First-principles data

Compound & Space group & Case & Functional & Remark & Result & experiment \\
\hline
intermetallic W2CoPtNi2 & P4mm, #99 & - & r²SCAN & - & C13 183.0 GPa; C33 337.6 GPa; C44 144.7 GPa; largest local magnetic moment (spin contribution) 1.760 μB; VRH Poisson's ratio 0.321; aggregate compressional wave velocity V_P 5.033 km s⁻¹ & - \\
gold tin phosphide Au2SnP2 & P-3m1, #164 & - & PET-MAD-S 1.6 (machine-learned potential) & - & lowest ω_opt(Γ) (< 0 if imaginary) 55.62 1/cm & - \\
CoIrNi4Zn2C2 & I4/mmm, #139 & - & HSE06 & - & electronic density of states near the Fermi level (within about 0.2 eV) 0.300 states/eV per atom; G_VRH 93.23 GPa; isotropic Young's modulus in the Voigt–Reuss–Hill (VRH) scheme 246.3 GPa; C11 316.1 GPa; C12 196.3 GPa; C13 128.1 GPa & - \\
C2ClNO & P-1, #2 & at 0.5 GPa & HSE06+BSE & - & lowest direct exciton binding energy 3.882 eV; lowest optically allowed excitonic transition energy 3.521 eV & - \\
intermetallic TiIrCoRu & F-43m, #216 & - & LDA & doubtful & ΔH_f -0.02 eV atom⁻¹ & - \\
C10H6Cl2AuI4N2 & P-1 & -2% biaxial strain in the (001) plane & r2SCAN+D3(BJ) & - & theoretical energy gap 0.00 eV & - \\
intermetallic FeMn3Ni3 & R3m, #160 & - & PBEsol & - & ρ_calc 9.180 g/cm3; average nearest-neighbor distance 2.391 angstrom; length of lattice vector a 2.434 angstrom; unit-cell edge length c 41.94 angstrom; average distance from the Mn site to its 12 nearest neighbors 2.426 angstrom & - \\
Bi3GaS3Te3 & Pm & +2.4% biaxial strain in the (001) plane & MGGAC & - & threshold energy for strong absorption (10 per micrometer) 2.110 eV; R(589 nm) 40.51 %; index of refraction at 589 nm 4.452; extinction coefficient at 589 nm 0.455; index of refraction at 193 nm 1.057; extinction coefficient at 193 nm 1.690 & - \\
cadmium aluminate & Imma, #74 & - & r²SCAN & - & theoretical minimum direct band gap 2.872 eV & - \\
1T-PtS2 & P-3m1 & - & BEEF-vdW & doubtful: it relaxed to a cell whose proportions differ from the given one's by over 8% & C33 13.88 GPa; C44 4.65 GPa; VRH Poisson's ratio 0.247 & - \\
intermetallic Fe6Pt5Ni & Immm, #71 & - & r²SCAN & - & electronic density of states near the Fermi level (within about 0.4 eV) 0.623 states/eV per atom; spin polarization near E_F -54.65 %; largest local magnetic moment (spin contribution) 3.256 μB & - \\
brannerite UTi2O6 & - & - & PBEsol & - & net magnetization 0.22 μ_B/atom & - \\
wurtzite magnesium telluride & - & -3% [11-20] uniaxial strain & r2SCAN0 & - & cell volume per atom 32.9 A^3/atom & unstrained MgTe (P63mc): volume 32.42 Å³/atom (diffraction) \\
intermetallic Hf5Mn4Fe & P4/mmm, #123 & - & PBEsol & - & C11 307.2 GPa; C12 104.5 GPa; C13 103.4 GPa; C33 305.6 GPa; C44 57.78 GPa; VRH Poisson's ratio 0.314 & - \\
Ba2SrCaSe3S & P1, #1 & - & HSE06 & - & relative energy vs. Pm ordering 2.419 meV per atom & - \\
CS14 & R-3m, #166 & - & HSE06+D3(BJ) & - & lowest ω_opt(Γ) (< 0 if imaginary) 34.84 1/cm & - \\
H4Pb2CuO4Br2 & P4mm & on the lattice of H4Pb2CuO4Cl2 & PBEsol+DMFT & - & maximum dynamically screened moment of a d shell in the paramagnetic state 0.867 μB; maximum instantaneous local moment of a d shell 0.941 μB & - \\
Sn2S3Se & Pm & - & LDA & - & relative energy vs. Cm ordering -0.223 meV per atom & - \\
sodium indium gallium selenide NaInGa4Se8 & P-42m, #111 & - & PBEsol & - & lowest ω_opt(Γ) (< 0 if imaginary) 33.09 1/cm & - \\
magnesium cadmium fluoride Mg3CdF8 & Cmmm, #65 & +3% biaxial strain parallel to (100), zero out-of-plane strain & PBEsol & - & average electron effective mass 0.56 m_0 & - \\
Mg3Zn3Se5Te & P3m1, #156 & - & SevenNet-l3i5 (machine-learned potential) & - & G_VRH 17.76 GPa; isotropic Young's modulus in the Voigt–Reuss–Hill (VRH) scheme 47.31 GPa; C11 71.92 GPa; C12 37.76 GPa; C13 30.31 GPa; C33 81.23 GPa & - \\
CrRh2Te4 & C2/m & - & v2-sregTM & - & net magnetization 0.50 μ_B/atom & - \\
LiVSe2 & R3m & - & PBEsol & - & cell volume per atom 16.4 A^3/atom & - \\
hafnium zirconium lead arsenide HfZr3Pb2As2 & P-3m1, #164 & P-3m1 site ordering, fraction of unlike pairs = 17% & r2SCAN+rVV10+SOC & - & electronic density of states near the Fermi level (within about 0.4 eV) 0.662 states/eV per atom & - \\